{"compound": "CsCl-type CsF", "space_group": "Pm-3m, cubic", "experiment": "CsF (B1, Fm-3m): formation enthalpy = -554.7 kJ/mol (298.15 K)", "method": "r²SCAN", "E_f [eV per atom]": -2.8}
{"compound": "La2Pd2O7", "space_group": "Fd-3m, cubic", "method": "r²SCAN", "E_f [eV per atom]": -2.0}
{"compound": "K2Zr(BO3)2", "space_group": "R-3m, rhombohedral", "method": "r²SCAN", "E_f [eV per atom]": -2.8}
{"compound": "Li16Fe8B7CO32", "space_group": "C2", "method": "HSE", "E_f [eV per atom]": -2.1}
{"compound": "Ru3Al2Si4", "space_group": "Cmcm, orthorhombic", "method": "r²SCAN", "E_f [eV per atom]": -0.6}
{"compound": "ZnGa2Se4", "space_group": "P-42m, tetragonal", "method": "r²SCAN", "E_f [eV per atom]": -0.8}
{"compound": "BaAgInSn2", "space_group": "I-4m2, tetragonal", "method": "r²SCAN", "E_f [eV per atom]": -0.4}
{"compound": "Cu2CdO3", "space_group": "Pmmn, orthorhombic", "method": "r²SCAN", "E_f [eV per atom]": -0.9}
{"compound": "GaB15Se16", "space_group": "Cm", "method": "r2SCAN+D4", "E_f [eV per atom]": -0.2}
{"compound": "Ta7Nb5", "space_group": "Cmmm, orthorhombic", "method": "r²SCAN", "E_f [eV per atom]": 0.0}
{"compound": "Cd15NiSi16N32", "space_group": "P1, triclinic", "method": "r²SCAN", "E_f [eV per atom]": -0.7}
{"compound": "ScCo2", "space_group": "Fd-3m", "experiment": "formation enthalpy = -97.5 kJ/mol (give or take 0.022, by direct synthesis calorimetry)", "method": "r²SCAN", "E_f [eV per atom]": -0.3}
{"compound": "BaMg(SeO3)2", "space_group": "P21/c, monoclinic", "method": "r2SCAN+rVV10", "E_f [eV per atom]": -2.0}
{"compound": "Sb2OSe2", "space_group": "P4/nmm, tetragonal", "method": "HSE06+D3", "E_f [eV per atom]": -0.5}
{"compound": "Ag7ZnCr8Zr8S32", "space_group": "Fmm2, orthorhombic", "method": "r²SCAN", "E_f [eV per atom]": -1.2}
{"compound": "AuGa2", "space_group": "Fm-3m, cubic", "method": "r²SCAN", "E_f [eV per atom]": -0.2}
{"compound": "HfRuGa", "space_group": "P-62m, hexagonal", "method": "r²SCAN", "E_f [eV per atom]": -0.7}
{"compound": "Tb2Rh3Ge", "space_group": "R-3m", "method": "r²SCAN", "E_f [eV per atom]": -1.0}
{"compound": "NaCuMgTe2", "space_group": "P3m1, trigonal", "method": "r2SCAN+rVV10", "E_f [eV per atom]": -0.7}
{"compound": "HgZn2Te3", "space_group": "Cc, monoclinic", "method": "r2SCAN+rVV10", "E_f [eV per atom]": -0.4}
{"compound": "CuInW2O8", "space_group": "C2/c, monoclinic", "method": "r²SCAN", "E_f [eV per atom]": -2.0}
{"compound": "Ba17CdCr12S36", "space_group": "P1, triclinic", "method": "HSE", "E_f [eV per atom]": -1.7}
{"compound": "GaSnF5", "space_group": "C2/c, monoclinic", "method": "r²SCAN", "E_f [eV per atom]": -2.7}
{"compound": "ScFePd6", "space_group": "Fm-3m, cubic", "method": "r²SCAN", "E_f [eV per atom]": -0.5}
{"compound": "Zr3Ti2Ga3", "space_group": "P63/mcm", "method": "r2SCAN+rVV10", "E_f [eV per atom]": -0.6}
{"compound": "Li4Mn3Ti5O16", "space_group": "P21, monoclinic", "method": "r2SCAN+U", "E_f [eV per atom]": -2.8}
{"compound": "Ca4Sb2Te", "space_group": "Fd-3m", "method": "r2SCAN+rVV10", "E_f [eV per atom]": -1.3}
{"compound": "Sc2Zr8O19", "space_group": "P-4m2, tetragonal", "method": "r²SCAN", "E_f [eV per atom]": -3.7}
{"compound": "Lu4Hf3O12", "space_group": "R-3", "method": "r²SCAN", "E_f [eV per atom]": -3.8}
{"compound": "Ba7Ca2Mn3V2O20", "space_group": "R-3m, rhombohedral", "method": "r2SCAN+U", "E_f [eV per atom]": -2.9}
{"compound": "ordered Ga0.75Al0.25Se", "space_group": "P63mc, hexagonal", "method": "r2SCAN+D4", "E_f [eV per atom]": -0.7}
{"compound": "K2ZrGe2O7", "space_group": "C2/c, monoclinic", "method": "HSE", "E_f [eV per atom]": -2.3}